r²SCAN gives KRb2TeF (space group P4/mmm) a CBM effective mass of 0.29 m0.
HSE06 predicts that Na2YBiO4 (space group P2/m) has a mean atomic volume of 14.4 Å3/atom.
HSE06 gives PbGeCl2I2 (space group P-1) (on the lattice of SnPbCl2I2) a calculated band gap of 3.20 eV.
HSE06 predicts that LaZn3Ca2 (space group P4/mmm) has a near-Fermi-level density of states (DOS, window half-width ≈ 0.2 eV) of 0.670 states/eV per atom.
When unstrained NbS (P-6m2) is measured, the volume is 15.55 Å³/atom (diffraction). r2SCAN+rVV10 predicts that niobium monosulfide (space group P-6m2) (+2% biaxial strain in the (10-10) plane) has a mean atomic volume of 15.9 Å3/atom.
r²SCAN gives ZnCd4Mg2Se7 (space group R3m) a mean atomic volume of 27.2 Å3/atom.
PBEsol predicts that Au2TaMg (space group P4/mmm) has a mean atomic volume of 17.1 Å3/atom.
rVV10 predicts that LaBr2 (space group R3m) (+2.4% biaxial strain in the (0001) plane, other dimensions held) (remark: doubtful: the average over energy may be far from the value at the Fermi level itself, and can even change the other way) has a near-Fermi-level density of states (DOS, window half-width ≈ 0.2 eV) of 1.573 states/eV per atom.
LDA predicts that LaNaTe2 (space group R-3m) has a calculated band gap of 1.40 eV.
LDA predicts that Na6OTe2 (space group Fm-3m) has a mean atomic volume of 23.0 Å3/atom.
PBEsol predicts that Zn2Mg2S3Te (space group P3m1) has an elastic stiffness constant C44 of 15.83 GPa, a Poisson's ratio from the Hill-averaged bulk and shear moduli of 0.344, a longitudinal wave speed cL in a polycrystal of 4.797 km/s, a transverse sound velocity vt of the polycrystalline aggregate of 2.340 km/s and a Debye temperature from elastic constants of 275.2 K.
HSE06 predicts that ZrSi2C3 (space group Imm2) (-2.4% biaxial strain in the (100) plane) has a calculated minimum direct energy gap of 0.943 eV, a ΔE vs. the undeformed cell of 21.66 meV atom⁻¹ and a half-trace of the in-plane stress tensor (compression negative) of -12.21 GPa.
PBEsol+SOC predicts that ErAgTe2 (space group R-3m) has a net spin moment of 0.63 μB per atom.
r2SCAN+rVV10 gives InAlY2Br8 (space group P-1) a lowest zone-centre optic mode frequency (negative when imaginary) of -62.75 cm-1.
HISS predicts that ScRuGa (space group P-62m) has a near-Fermi-level density of states (DOS, window half-width ≈ 0.2 eV) of 0.310 states/eV per atom.
PBEsol gives La3K3S3Te2Se (space group Cm) a mean atomic volume of 31.7 Å3/atom.
MACE-MPA-0 (machine-learned potential) gives Ru3Zr2Hf (space group P4/mmm) (-4.5% uniaxial strain along [001], other dimensions held) a ΔE vs. the undeformed cell of 40.84 meV atom⁻¹ and a σ_uniaxial (tensile > 0) of -17.48 GPa.
PBEsol gives TlKI2 (space group R3m) (+4.5% uniaxial strain along [11-20], other dimensions held) a lowest zone-centre optic mode frequency (negative when imaginary) of 36.00 cm-1, an orientationally averaged electronic relative permittivity εr,∞ of 4.005 and a directionally averaged long-wavelength refractive index of 2.001.
WC predicts that Sr4O2IBr3 (space group Cm) has an excess enthalpy over a mechanical mixture of Ibam Sr2OI2 and Ibam Sr2OBr2 of 7.848 meV atom⁻¹.
LDA predicts that Al2Ag2SSe3 (space group C2) (remark: doubtful) has a reciprocal of the direction-averaged inverse hole effective mass of 0.399 m0.
HSE12s+SOC predicts that CaAg4As2 (space group R-3m) has a mean atomic volume of 20.2 Å3/atom.
PBEsol gives η-Mn3N2 (space group I4/mmm) (+1.5% biaxial strain in the (001) plane) (remark: doubtful: two programs disagree under PBEsol) a half-trace of the in-plane stress tensor (compression negative) of 6.255 GPa.
HSE06 predicts that SnCsF2Br (space group Cm) (+0.75% uniaxial strain along [010]) has a calculated minimum direct energy gap of 3.797 eV.
rVV10 gives Nb3SeS5 (space group R3) a lowest zone-centre optic mode frequency (negative when imaginary) of 92.60 cm-1.